{"compound": "ordered CdS0.75Se0.25", "space_group": "P3m1", "method": "SevenNet-l3i5 (machine-learned potential)", "Hill-averaged shear modulus GH [GPa]": 15.16, "Hill-averaged Young's modulus [GPa]": 41.42, "second-order elastic constant C11 [GPa]": 72.36, "second-order elastic constant C12 [GPa]": 43.51, "second-order elastic constant C13 [GPa]": 37.12, "second-order elastic constant C33 [GPa]": 81.84}
{"compound": "ZrSSe", "system": "two-dimensional crystal", "method": "MS2", "remark": "doubtful", "CBM effective mass [m_0]": 0.47}
{"compound": "SrSn2", "space_group": "P6/mmm", "system": "in the SrGa2 lattice", "method": "LDA", "density of electronic states g(E) within roughly 0.2 eV on either side of the Fermi level [states/eV per atom]": 0.463, "second-order elastic constant C11 [GPa]": 165.6, "second-order elastic constant C12 [GPa]": 255.6, "second-order elastic constant C13 [GPa]": 55.93, "second-order elastic constant C33 [GPa]": 79.09, "second-order elastic constant C44 [GPa]": 34.62}
{"compound": "Fe2Pt3PdNi2", "space_group": "Pmm2", "method": "r2SCAN", "magnetic moment [μ_B/atom]": 1.25}
{"compound": "ordered W0.5Mo0.5O3", "system": "two-dimensional crystal", "method": "PBE", "remark": "doubtful", "ionization potential [eV]": 8.13}
{"compound": "Ca2MgPbGe2", "space_group": "I-4", "method": "PBE", "density of electronic states g(E) within roughly 0.4 eV on either side of the Fermi level [states/eV per atom]": 0.324, "energy relative to the P-4m2 ordering with 100% unlike pairs [meV/atom]": 47.18}
{"compound": "HfSi3C2Ge2", "space_group": "P3m1", "system": "pressurized to 6 GPa", "method": "PBEsol", "density of electronic states g(E) within roughly 0.2 eV on either side of the Fermi level [states/eV per atom]": 0.398}
{"compound": "pyrophanite (MnTiO3)", "method": "r2SCAN", "calculated band-gap energy [eV]": 1.91}
{"compound": "CaBaZr2O6", "space_group": "P4mm", "method": "WC", "calculated band-gap energy [eV]": 2.91}
{"compound": "Dy6Fe7Ga8Al8", "space_group": "I4/mmm", "method": "PBE", "unit-cell parameter a [Å]": 8.856, "c lattice constant [Å]": 12.46}
{"compound": "Ge2Cr2O5", "space_group": "P-3m1", "method": "rev-vdW-DF2", "magnetic moment [μ_B/atom]": 0.53}
{"compound": "GeTiO3", "space_group": "Pm-3m", "method": "SevenNet-0 (machine-learned potential)", "remark": "without LO-TO splitting", "highest Γ-point phonon frequency [cm⁻¹]": 531}
{"compound": "Sn3SeTe2", "space_group": "P-3m1", "system": "+2.4% (0001) biaxial strain, out-of-plane dimension fixed", "method": "PBE", "lowest Γ-point phonon frequency excluding acoustic modes (imaginary reported as negative) [cm⁻¹]": -55.10}
{"compound": "Zn3PAs", "space_group": "Cmme", "system": "pressurized to 8 GPa", "method": "PBEsol", "density of electronic states g(E) within roughly 0.2 eV on either side of the Fermi level [states/eV per atom]": 0.173}
{"compound": "PbBr2", "space_group": "P63mc", "method": "GW (G₀W₀@PBEsol)", "calculated band-gap energy [eV]": 3.63, "expt.": "PbBr2 (Pnma): band gap 4.23 eV (from exciton spectrum)"}
{"compound": "ZrGeO4", "space_group": "Cmmm", "system": "at 1.5 GPa", "method": "HSE06@PBE", "calculated minimum direct band gap [eV]": 3.262}
{"compound": "MnCl2", "space_group": "R-3m", "system": "in the CoCl2 lattice", "method": "rVV10", "mean nearest-neighbour distance [Å]": 2.514, "Mn-site bond length averaged over the 6 nearest neighbours [Å]": 2.514}
{"compound": "LiGaS2", "space_group": "R3m", "method": "PBE+D3(BJ)", "calculated band-gap energy [eV]": 0.82, "expt.": "LiGaS2 (Pna21): band gap 3.93 eV (300 K, optical absorption)"}
{"compound": "ordered GeSe0.8Te0.2", "space_group": "C2/m", "method": "r2SCAN", "atomic volume [Å3/atom]": 23.1}
{"compound": "ZrSeTe", "system": "two-dimensional crystal", "method": "HSE06", "remark": "doubtful", "electron affinity [eV]": 5.01}
{"compound": "MgScGaO4", "space_group": "R3m", "system": "uniaxial [0001] strain of -0.5%", "method": "MACE-MPA-0+D3(BJ) (machine-learned potential)", "strain-induced change in total energy [meV/atom]": 0.153, "axial stress under uniaxial loading (tensile positive) [GPa]": -0.875}
{"compound": "Pt3PdGeSi3", "space_group": "Pm", "method": "PET-OMat-S (machine-learned potential)", "enthalpy of formation [eV/atom]": -0.59}
{"compound": "Fe2CO", "space_group": "R-3m", "method": "r2SCAN", "remark": "doubtful: it includes the strain energy of another functional's geometry", "enthalpy of formation [eV/atom]": -0.23}
{"compound": "HfNbSi2O8", "space_group": "P2", "system": "uniaxial [100] strain of -3.6%", "method": "r2SCAN", "remark": "doubtful: the average over energy may be far from the value at the Fermi level itself, and can even change the other way", "density of electronic states g(E) within roughly 0.4 eV on either side of the Fermi level [states/eV per atom]": 0.306}
{"compound": "ScRh3C", "space_group": "Pm-3m", "method": "SevenNet-l3i5 (machine-learned potential)", "enthalpy of formation [eV/atom]": -0.54}
{"compound": "In2Al4AsPSb4", "space_group": "P3m1", "method": "PET-OMAD-S+D3(BJ) (machine-learned potential)", "second-order elastic constant C44 [GPa]": 20.54, "isotropic Poisson ratio (VRH)": 0.316, "estimated Vickers hardness (empirical correlation) [GPa]": 3.538, "longitudinal wave speed cL in a polycrystal [km s⁻¹]": 4.288, "transverse wave speed cT in a polycrystalline solid [km s⁻¹]": 2.224, "θD from elastic constants [K]": 246.5}
{"compound": "LiBeAs", "space_group": "P63/mmc", "method": "PET-MAD-S 1.6 (machine-learned potential)", "enthalpy of formation [eV/atom]": -0.54}
{"compound": "ordered AgTa0.5Nb0.5O3", "space_group": "R3", "method": "PBEsol", "CBM effective mass [m_0]": 0.60}
{"compound": "SnGeS2", "system": "sheet", "method": "rev-vdW-DF2", "ionization potential [eV]": 5.02}
{"compound": "TaNb2VO10", "space_group": "Pm", "method": "LDA", "remark": "doubtful", "CBM effective mass [m_0]": 2.12}
{"compound": "ordered W0.5Mo0.5Se1.25Te0.75", "space_group": "P3m1", "system": "uniaxial [11-20] strain of -3%", "method": "HSE06@PBE", "remark": "doubtful: the k-points may have missed a band edge, or a crossing of bands", "calculated minimum direct band gap [eV]": 1.352}
{"compound": "WTiSi2", "space_group": "Pmc21", "system": "+2% uniaxial strain along [001]", "method": "PBEsol", "unit-cell parameter a [Å]": 3.877, "b lattice parameter [Å]": 4.807, "c lattice constant [Å]": 6.112, "theoretical density [g/cc]": 8.393, "mean nearest-neighbour distance [Å]": 2.473, "shortest W–X distance (X in the first shell) [Å]": 2.502}